Simulation summary

PdGd (space group Cmcm)
functional: revPBE+D3
spin moment of Gd: 6.97 μB

GdB₆ (space group Pm3̄m)
functional: PBE+D3
spin moment of Gd: 6.78 μB
lab value: ordered moment 6.9 μB (for Gd, neutron diffraction)

Gd₅Si₃ (space group P6₃/mcm)
functional: r2SCAN+D4
spin moment of Gd: 7.32 μB

C14 Ru₂Gd
functional: B3LYP
spin moment of Gd: 7.19 μB
spin moment of Ru: 0.78 μB

GdFe3(BO3)4 (space group R32)
functional: rVV10
spin moment of Gd: 6.81 μB
spin moment of Fe: 3.76 μB

orthorhombic ScGdO₃
functional: rVV10
spin moment of Gd: 6.78 μB

GdSi (space group Pnma)
functional: DFT (PBE)
spin moment of Gd: 7.04 μB

In₃Gd (space group Pm3̄m)
functional: LAK
spin moment of Gd: 7.17 μB

GdIr2 (space group Fd-3m)
functional: B3LYP
spin moment of Gd: 7.11 μB

hcp Gd (space group P63/mmc)
functional: PBE0
spin moment of Gd: 7.56 μB
lab value: ordered moment 6.44 μB (single crystal, for Gd, local 4f moment by spin density integration, below saturation at unstated measurement temperature, excludes conduction electron polarization, polarized neutron diffraction)

GdK₃F₆ (space group P2₁/c)
functional: rVV10
spin moment of Gd: 6.78 μB

Gd₂Ba₃P₄S₁₆ (space group Pbcn)
functional: DFT (r2SCAN)
spin moment of Gd: 6.97 μB

BaGd2ZnO5 (space group Pnma)
functional: r2SCAN+D4
spin moment of Gd: 6.86 μB

Ga₅Gd₃O₁₂ garnet
functional: BLYP
spin moment of Gd: 6.83 μB

InGdBa₂Te₅ (space group Cmc2₁)
functional: DFT (PBEsol)
spin moment of Gd: 6.90 μB

CuGd₂O₄ (space group I4/mmm)
functional: DFT (PBEsol)
spin moment of Gd: 6.76 μB
spin moment of Cu: 0.00 μB